{"formula": "TbHoIn2O6", "sg": "Pmc21", "xc": "r2SCAN", "formation energy from the elements [eV/atom]": -2.84}
{"formula": "rhombohedral AgYS2", "sg": "No. 166", "xc": "r2SCAN", "calculated energy gap [eV]": 2.51}
{"formula": "orthorhombic ReTiB3", "sg": "No. 63", "case": "(010) surface", "xc": "PBEsol", "surface energy [J m⁻²]": 2.78}
{"formula": "orthorhombic ZnHf2N", "sg": "No. 63", "xc": "r2SCAN", "average volume per atom [Å³ per atom]": 14.9}
{"formula": "rhombohedral ditungsten trioxide", "sg": "No. 167", "xc": "r2SCAN+U", "density [g/cm3]": 11.84}
{"formula": "monoclinic ZrMnO4", "sg": "No. 13", "case": "Va_O^0", "xc": "r2SCAN", "net magnetic moment of the vacancy supercell relative to the pristine supercell [Bohr magnetons]": 0.00}
{"formula": "monoclinic Mo3Ni2O12", "sg": "No. 15", "xc": "r2SCAN+U", "formation energy from the elements [eV/atom]": -1.55}
{"formula": "triclinic Hf2Ag5F13", "sg": "No. 1", "xc": "HSE06", "calculated min. direct gap [eV]": 3.63, "calculated band gap with SOC [eV]": 3.52}
{"formula": "monoclinic Pt3NiSi4", "sg": "No. 11", "case": "dilute limit of Sb doping", "xc": "r2SCAN", "solution enthalpy ΔH_sol of antimony [eV]": 0.92, "ΔH_sol(Sb) at saturation [eV]": 1.21, "lattice volume change per dissolved antimony atom [Å3]": 9.7, "solution enthalpy difference (at saturation minus from the element) [eV]": 0.29}
{"formula": "NiAs-type barium monoxide", "case": "Cs_Ba", "xc": "r2SCAN, against HSE06's band edges", "depth of the impurity acceptor level above the top of the valence band [eV]": 0.39, "depth ΔE of the deepest defect level from the closer of Ec and Ev [eV]": 0.39}
{"formula": "tetragonal WBaS4", "sg": "No. 88", "xc": "HSE06+D3", "calculated energy gap [eV]": 2.23}
{"formula": "monoclinic Lu2SeS2", "sg": "No. 15", "xc": "r2SCAN+rVV10", "formation energy from the elements [eV/atom]": -2.23}
{"formula": "NiCu2Al3", "sg": "R3m", "xc": "r2SCAN", "calculated energy gap [eV]": 0.00}
{"formula": "orthorhombic Gd3KO2NI3", "sg": "No. 69", "xc": "r2SCAN+rVV10", "density [g/cm3]": 5.88, "energy relative to competing phases [meV per atom]": 48, "atomization energy per atom [eV/atom]": 5.31}
{"formula": "tetragonal Si2OSe3", "sg": "No. 118", "xc": "r2SCAN", "elastic shear modulus [GPa]": 19, "Young modulus [GPa]": 42}
{"formula": "cubic InPt", "sg": "No. 198", "xc": "r2SCAN", "density [g/cm3]": 14.32, "atomization energy per atom [eV/atom]": 4.57, "DOS at the Fermi level [per eV per atom]": 0.277}
{"formula": "monoclinic Mo13N24", "sg": "No. 12", "case": "(001) surface", "xc": "r2SCAN+rVV10", "surface energy [J m⁻²]": 2.52}
{"formula": "rhombohedral Sc2PS", "sg": "No. 166", "case": "(10-14) surface, slab: large", "xc": "BEEF-vdW, on RPBE's structures", "E_ads(H) from BEEF-vdW [eV]": 0.42, "CO adsorption energy (BEEF-vdW) [eV]": -0.59, "ΔE_H* − ΔE_CO* (BEEF-vdW) [eV]": 1.01}
{"formula": "tetragonal W2GdTlO8", "sg": "No. 82", "xc": "r2SCAN", "formation energy from the elements [eV/atom]": -2.48}
{"formula": "luzonite Cu3AsS4", "xc": "HSE06+D3", "average volume per atom [Å³ per atom]": 17.6, "experiment": "Cu3AsS4 (Pmn21): volume 18.27 Å³/atom (diffraction)"}
{"formula": "trigonal In6Cu2Ni", "sg": "No. 164", "xc": "r2SCAN", "magnetization M [μ_B/atom]": 0.00}
{"formula": "orthorhombic Ga3Al2O10As", "sg": "No. 31", "xc": "G0W0 from r2SCAN (with r2SCAN's spin-orbit coupling added)", "calculated smallest direct gap from G0W0 with spin-orbit coupling [eV]": 6.30, "calculated G₀W₀+SOC gap difference Eg(direct) − Eg(fundamental) [eV]": 0.02}
{"formula": "NiAs-type MoN", "sg": "P63/mmc", "case": "(20-21) surface", "xc": "r2SCAN", "surface energy [J m⁻²]": 2.22}
{"formula": "cubic Th4CN3", "sg": "No. 221", "xc": "HSEsol", "average volume per atom [Å³ per atom]": 17.3}